DFT results

We ran a learned potential, which relaxed it where DFT didn't on Sb2S3 (space group Pbcm, No. 57) and found that its equilibrium volume predicted by a machine-learned interatomic potential is 25.39 A^3/atom, its MLIP formation energy of the MLIP-relaxed structure is -0.253 eV/atom and its MLIP E_hull (MLIP-relaxed structure) is 60 meV atom⁻¹. When TiMoBe4 (space group F-43m, No. 216) is calculated with r²SCAN, the ΔE_f is -0.25 eV/atom. We ran HSE on NaBaSeF (space group P4/nmm, No. 129) and found that its calculated VBM–CBM gap is 3.77 eV. When Pt2TeI6 (space group P-1, No. 2) is calculated with r2SCAN+D4, the volume per atom is 37.7 A^3/atom. When CsCaSb (space group P4/nmm) is calculated with HSE06, on r2SCAN's cells, the pressure derivative of the HSE06 energy gap is 240.1 meV per GPa. We ran r2SCAN+U on CsCr4O8 (space group I4/m) and found that its ρ is 5.30 g/cm³, its E_hull (compound itself excluded from the hull) is 70 meV atom⁻¹ and its D(E_F) is 0.17 per eV per atom. We ran r²SCAN on Na2BeSi (space group Cmcm, No. 63) and found that its calculated VBM–CBM gap is 0.00 eV. When NaAuSn (space group Pnma, No. 62) is calculated with r²SCAN, the volume per atom is 23.3 A^3/atom. In the lab, it shows a volume of 22.83 Å³/atom (diffraction). When HfNb2Ge2 (space group P4/mbm) is calculated with r²SCAN, the ΔE_f is -0.62 eV/atom. We ran GGA-PBE on CeMg3Al5 (space group Imma, No. 74) and found that its total magnetic moment per atom is 0.00 μB/atom. We ran r²SCAN on Ta4CoP (space group P4/mcc, No. 124) and found that its volume per atom is 15.4 A^3/atom. We ran r2SCAN+rVV10 on CuGaO3 (space group C2/m) and found that its ΔE_f is -1.33 eV/atom. When pyrite-type MnSe2 (space group Pa-3, No. 205) is calculated with HSE, the calculated VBM–CBM gap is 1.61 eV. We ran HSE on Tl2HgHfS4 (space group I-42m, No. 121) and found that its calculated direct band gap is 2.17 eV. We ran HSE on NaCuS (space group P4/nmm, No. 129) and found that its calculated VBM–CBM gap is 1.63 eV. When SrSn2Se4 (space group Cmc21) is calculated with GGA-PBE, the ΔE_f is -0.82 eV/atom. When YSe2 (space group P2_1/c, No. 14) is calculated with r²SCAN, the ρ is 5.88 g/cm³, the E_hull (compound itself excluded from the hull) is 24 meV atom⁻¹ and the crystal binding energy relative to isolated atoms is 4.87 eV/atom. We ran GGA-PBE on OsBe2 (space group Fd-3m, No. 227) and found that its volume per atom is 9.7 A^3/atom. We ran r²SCAN on NiRu2Be3 (space group P6_3/mmc, No. 194) and found that its ΔE_f is -0.32 eV/atom. We ran r²SCAN on Tl7Sb6S13 (space group R-3, No. 148) and found that its ρ is 6.19 g/cm³, its E_hull (compound itself excluded from the hull) is 42 meV atom⁻¹, its crystal binding energy relative to isolated atoms is 3.00 eV/atom and its D(E_F) is 0.36 per eV per atom. We ran r2SCAN+rVV10 on K2Na2PdH4 (space group I4mm, No. 107) and found that its ΔE_f is -0.27 eV/atom. We ran HSE on BaCaBe4N4 (space group P4/mcc, No. 124) and found that its calculated VBM–CBM gap is 2.81 eV. When LiLuHgTe3 (space group R3m, No. 160) is calculated with r2SCAN+rVV10, the ρ is 6.68 g/cm³, the E_hull (compound itself excluded from the hull) is 61 meV atom⁻¹ and the crystal binding energy relative to isolated atoms is 3.37 eV/atom. When Li5Ni8Al5O18 (space group Cm) is calculated with r2SCAN+U, the total magnetic moment per atom is 0.00 μB/atom. We ran HSE on CsRbSr2F6 (space group R3, No. 146) and found that its calculated VBM–CBM gap is 7.91 eV. When LiBe2InTe4 (space group I-4, No. 82) is calculated with HSEsol, the volume per atom is 26.2 A^3/atom. When LuRh (space group Pm-3m, No. 221) is calculated with GGA-PBE, the volume per atom is 19.0 A^3/atom. In the lab, it shows a volume of 18.53 Å³/atom (diffraction). We ran GGA-PBE on ZrTi2Nb6 (space group I4/mmm, No. 139) and found that its volume per atom is 18.5 A^3/atom. We ran r2SCAN+rVV10 on Cs3GaF6 (space group Fm-3m, No. 225) and found that its total magnetic moment per atom is 0.00 μB/atom. When Sr2Pb3F10 (space group R-3m, No. 166) is calculated with HSE, the calculated direct band gap is 6.19 eV. We ran r2SCAN+rVV10 on Cs2SrCaBi2 (space group P2_1/m, No. 11) and found that its ρ is 5.22 g/cm³, its E_hull (compound itself excluded from the hull) is 30 meV atom⁻¹ and its crystal binding energy relative to isolated atoms is 2.69 eV/atom. When NaMgAlO3 (space group C2/m) is calculated with r²SCAN, the total magnetic moment per atom is 0.00 μB/atom.